Simulation summary

- Mo2RhPt in Pmm2, +0.8% biaxial strain parallel to (100): DFT (PBEsol) (remark: doubtful) average band velocity magnitude at EF 4.123 10⁵ m/s
- TiO2 (titanium(IV) oxide) in P6_222: DFT (PBEsol) ε∞ (isotropic average) 3.647, orientationally averaged refractive index in the long-wavelength limit 1.910, signed birefringence (nε − nω) 0.035, lowest zone-centre optic mode frequency (negative when imaginary) -29.58 cm⁻¹; vs observed: TiO2 (anatase, I41/amd): refractive index = 2.6 (at 589 nm, single listed index); TiO2 (rutile, P42/mnm): electronic permittivity = 7 (single crystal, direction not clearly stated), size of the birefringence = 0.287 (at 589 nm)
- Ce3ZrO8 in C2/m, (100) biaxial strain, ε∥ = +1.5%, ε⊥ = 0: DFT (PBEsol) calculated Eg^dir 1.958 eV
- TiNbN2 in P4/mmm, -0.8% biaxial strain parallel to (001): WC mean atomic volume 10.0 Å3/atom
- Mg3Zn4O7 in R3m, ordered, space group R3m, 43% unlike pairs: DFT (PBE) formation energy per atom -1.95 eV per atom
- PbGeSiO6 in P2: DFT (PBE) effective mass of electrons 0.69 m_0
- CdSn2ZnO4 in P4mm: PBE+D3(BJ) (remark: doubtful) harmonic mean of the directional hole effective masses 0.875 m_0
- AgBiCl4, freestanding sheet, uniaxial strain of +4% parallel to the shortest primitive vector, no Poisson relaxation: DFT-LDA effective mass of electrons 0.53 m_0
- AuAlN2 in R3m: PET-MAD-S 1.6 (machine-learned potential) VRH shear modulus G 45.66 GPa, polycrystalline Young's modulus (Hill) 125.1 GPa, elastic constant C11 239.2 GPa, elastic constant C12 122.5 GPa, elastic constant C13 106.8 GPa, elastic constant C33 298.8 GPa
- Pt3IrAl4 in R3, [0001] axis strained uniaxially by -1%: r2SCAN+rVV10 mean atomic volume 14.2 Å3/atom
- Ag3Cu3AlSn in Pm, +3.6% biaxial strain parallel to (001): r2SCAN+D3(BJ) density of electronic states g(E) within roughly 0.2 eV on either side of the Fermi level 0.276 states/eV per atom
- perovskite calcium titanium trioxide in Pnma, [001] axis strained uniaxially by +0.5%: DFT (PBEsol) total energy per atom referenced to zero strain 0.187 meV per atom, stress along the uniaxial loading direction (positive for tension) 1.223 GPa
- Y2Al3B3N8 in Pm, same cell size and shape as In2Al3B3N8: LAK harmonic mean of the directional hole effective masses 1.788 m_0
- TiSiN2O in Cc, +2.4% biaxial strain parallel to (010): r2SCAN meta-GGA total energy per atom referenced to zero strain 9.992 meV per atom, mean in-plane stress (negative in compression) 4.978 GPa
- Mg2CdZnO4 in P3m1, ordered, space group P3m1, 20% unlike pairs: DFT (PBEsol) a 3.322 Å, lattice parameter c 10.80 Å, ρ 4.673 g/cm³, mean nearest-neighbour distance 1.992 Å
- Si3Fe in Fm-3m: MACE-MPA-0 (machine-learned potential) formation energy per atom 0.27 eV per atom
- Na4Cl3Br in I4/mmm: PW91 effective mass of electrons 0.38 m_0
- AlBAs2 in P-3m1: DFT-LDA mean atomic volume 17.5 Å3/atom
- Cs2MnFeS4 in Imm2, -2% biaxial strain parallel to (001): DFT (PBE) (remark: not the ground state) a 7.059 Å, lattice constant b 11.91 Å, lattice parameter c 5.473 Å, ρ 3.645 g/cm³, mean nearest-neighbour distance 2.497 Å, min. Fe–1NN distance 2.211 Å
- NiCoSi4 in P4/mmm: SevenNet-0 (machine-learned potential) formation energy per atom -0.44 eV per atom
- VSiC2 in P3m1: DFT (PBE) density of electronic states g(E) within roughly 0.2 eV on either side of the Fermi level 0.560 states/eV per atom, average band velocity magnitude at EF 2.326 10⁵ m/s, spin polarisation in the vicinity of the Fermi level -10.21 %, highest spin magnetic moment among all atomic sites 0.366 μ_B
- Ir2Co3Ni in C2/m, +2.4% uniaxial strain along [001]: DFT-LDA net magnetization 0.82 μB/atom
- Pd2HgAg in C2/m, -2% biaxial strain parallel to (010): DFT (PBE) a 9.162 Å, lattice constant b 3.079 Å, lattice parameter c 4.941 Å, ρ 12.65 g/cm³, mean nearest-neighbour distance 2.799 Å, min. Ag–1NN distance 2.793 Å
- CrCo2 in I4/mmm: DFT (PBEsol) density of electronic states g(E) within roughly 0.2 eV on either side of the Fermi level 1.442 states/eV per atom, average band velocity magnitude at EF 2.686 10⁵ m/s
- SiC (carborundum) in Cm: AM05 mean atomic volume 10.4 Å3/atom; vs observed: SiC (R3m): volume = 10.35 Å³/atom (diffraction)
- SrPbTa2O6 in Fm-3m: DFT (PBE) mean atomic volume 13.5 Å3/atom
- Li3Cu5O4 in C2, same cell size and shape as In3Cu5O4: DFT (PBEsol) (remark: doubtful: a control may not isolate what it is meant to, or may not be quite as described) harmonic mean of the directional hole effective masses 2.369 m_0
- K2NiF4-type Sr2ZrO4, [001] axis strained uniaxially by -2.4%: DFT (PBEsol) (remark: doubtful) effective mass of electrons 0.52 m_0
- 1T-PtSe2 in P-3m1, -1% biaxial strain in the (0001) plane: DFT-LDA density of electronic states g(E) within roughly 0.2 eV on either side of the Fermi level 0.249 states/eV per atom, average band velocity magnitude at EF 4.860 10⁵ m/s, total energy per atom referenced to zero strain 2.740 meV per atom, mean in-plane stress (negative in compression) -2.164 GPa
- ferroelectric LiNbO3 in R3c: DFT (PBE) (remark: doubtful) harmonic mean of the directional hole effective masses 1.913 m_0
- Hf2ZrTiO8 in Pm, -2.4% biaxial strain in the (001) plane: GLLB-SC calculated Eg^dir 5.110 eV
- B2 MgAg in Pm-3m, +1.5% biaxial strain in the (001) plane: PET-OMAD-S (machine-learned potential) (remark: without LO-TO splitting) top zone-centre optical mode 208 cm⁻¹